CaPdPt3B in P6/mmm by r2SCAN → DOS(E_F) 0.40 per eV per atom
La3MgIr2 intermetallic in No. 72 by r2SCAN → CIELAB lightness L* 70, CIELAB a* 6, color parameter b* 4, CIELAB chroma 8
Cu3P2Se8 in P-3m1 by HSE06 → largest absolute integrated magnetization in any Cu atomic sphere 0.39 μ_B, largest absolute integrated magnetization in any Se atomic sphere 0.15 μ_B
FeIr5Al6 intermetallic in No. 65 by r2SCAN → shear elastic modulus 146 GPa, Young's modulus E 365 GPa, Poisson's ratio ν 0.25, ρ_calc 12.5 g/cm^3, hydrostatic bulk modulus 244 GPa, A^U 0.00
Rb5Zr4F21 (rubidium zirconium fluoride) in No. 4 by r2SCAN+SOC → valence-band spin splitting Δ_v 0.00 meV, spin-splitting energy ΔE (CB) 0.00 meV
AgSbSe2 in No. 141 by r2SCAN → mean Bader basin volume V_Bader of Ag 20.0 Å3, mean Bader basin volume V_Bader of Sb 22.2 Å3, mean Bader basin volume V_Bader of Se 26.4 Å3
TiFeAl2 intermetallic in No. 216 by r2SCAN → interband imaginary permittivity ε″ at 3 eV 19, interband imaginary permittivity ε″ at 5 eV 11
CaH2Cl6 in No. 15 by r2SCAN+rVV10 → density-of-states mass of conduction electrons 16 mₑ, effective density of states in the conduction band at 300 K 1.6e+21 per cm³, energy separation to the next conduction band 0.00 eV, DOS effective mass m*_DOS (holes) 32 mₑ, hole effective density of states (Nv) at 300 K 4.6e+21 per cm³, energy offset between the first and second valence bands 0.00 eV
RbAgZrCl6 (rubidium silver zirconium chloride) in No. 163 by r2SCAN+rVV10 → electron mass m* in the basal (ab) plane 4.5 mₑ, electron mass parallel to the c-axis 21 mₑ
Ca2Au2Sn3 in C2/m by r2SCAN → N_3d(E_F) of Ca in states/(eV·Ca atom) 0.41, N_5d(E_F) of Au in states/(eV·Au atom) 0.10, N_5s(E_F) of Sn in states/(eV·Sn atom) 0.080, N_5p(E_F) of Sn in states/(eV·Sn atom) 0.50
Li2BaCaAs2 (lithium barium calcium arsenide) in No. 164 by r2SCAN+SOC → energy separation between the VBM and the split-off band 0.28 eV, valence-band spin splitting Δ_v 0.00 meV, valence-band linear Rashba/Dresselhaus spin-splitting coefficient 0.00 eV Å, spin-splitting energy ΔE (CB) 0.00 meV, conduction-band spin-splitting coefficient α 0.00 eV Å
CuO (copper oxide) in No. 87 by r2SCAN → bulk modulus divided by modulus of rigidity 2.20, longitudinal sound velocity 5.22 km/s, S-wave velocity V_S 2.78 km/s, Debye velocity 3.10 km/s, Debye temperature (Θ_D) 412 K, minimal lattice thermal conductivity (k_min) 1.2 W/(m K); vs experiment: CuO (C2/c): Debye temperature = 390 K (calorimetric, low-temperature heat capacity)
YAuSe2 (yttrium gold selenide) in No. 113 by r2SCAN → density-of-states mass of conduction electrons 0.23 mₑ, effective density of states in the conduction band at 300 K 2.7e+18 per cm³, energy separation to the next conduction band 1.29 eV, effective hole mass 0.67 mₑ, DOS effective mass m*_DOS (holes) 1.1 mₑ, hole effective density of states (Nv) at 300 K 2.9e+19 per cm³
NdCrGe3 in P63/mmc by r2SCAN → ρλ product along the least favorable axis 110 ×10⁻¹⁶ Ω m²
Ca2Ir4AlSi3 (calcium iridium aluminum silicide) in No. 115 by r2SCAN → ρλ product along the least favorable axis 27.7 ×10⁻¹⁶ Ω m²
Ag2SnGeS4 in No. 40 by r2SCAN → n(Ag 4d) per atom summed over filled states 9.8, mean energy of the filled silver 4d states measured from the valence band edge -3.32 eV, n(Sn 5s) per atom summed over filled states 1.9, mean energy of the filled tin 5s states measured from the valence band edge -5.29 eV, n(Sn 5p) per atom summed over filled states 1.6, n(Ge 4s) per atom summed over filled states 1.2
Y2ScIn in P4/mmm by r2SCAN → yttrium site moment 0.35 μ_B, scandium site moment 0.62 μ_B, indium site moment -0.08 μ_B
Sr4Bi2N in I4/mmm by r2SCAN+rVV10 → bare conduction-electron plasma energy E_p 2.15 eV, lowest of the three principal unscreened plasma energies 1.73 eV, lowest plasmon energy ħω_pl 1.39 eV, photon-energy span of the clear window above the plasmon 0.00 eV, solar absorptance of an opaque sample 70 %, visible light transmittance of a 10 nm film 82 %
Na2LiHgBr5 (sodium lithium mercury bromide) in No. 36 by r2SCAN+rVV10 → n(Hg 5d) per atom summed over filled states 10, mean energy of the filled mercury 5d states measured from the valence band edge -5.72 eV, n(Br 4p) per atom summed over filled states 5.6, mean energy of the filled bromine 4p states measured from the valence band edge -1.70 eV
BaMg6Sn2 intermetallic in No. 123 by r2SCAN → enthalpy of formation -0.29 eV atom⁻¹
Y8PtAs3Te4 in No. 166 by r2SCAN+rVV10 → N_4d(E_F) of Y in states/(eV·Y atom) 0.62, N_5d(E_F) of Pt in states/(eV·Pt atom) 0.12, N_4s(E_F) of As in states/(eV·As atom) 0.003, N_4p(E_F) of As in states/(eV·As atom) 0.068, N_5s(E_F) of Te in states/(eV·Te atom) 0.004, N_5p(E_F) of Te in states/(eV·Te atom) 0.070
Mg4B6O12Se in I-43m by r2SCAN → mean Bader basin volume V_Bader of Mg 5.2 Å3, mean Bader basin volume V_Bader of B 1.2 Å3, mean Bader basin volume V_Bader of O 13.5 Å3, mean Bader basin volume V_Bader of Se 40.8 Å3
Ti5Ta2FeCo2 intermetallic in No. 127 by r2SCAN → n(Ti 3d) per atom summed over filled states 2.9, mean energy of the filled titanium 3d states measured from the Fermi level -1.93 eV, n(Ta 5d) per atom summed over filled states 4.1, mean energy of the filled tantalum 5d states measured from the Fermi level -1.83 eV, n(Fe 3d) per atom summed over filled states 7.0, mean energy of the filled iron 3d states measured from the Fermi level -1.93 eV
C10H8Cl2Cu2N2 in No. 2 by r2SCAN+rVV10 → mean Bader charge on nitrogen atoms -1.31 e, mean Bader charge on hydrogen atoms 0.09 e, mean Bader charge on copper atoms 0.58 e, mean Bader charge on carbon atoms 0.20 e, mean Bader charge on chlorine atoms -0.61 e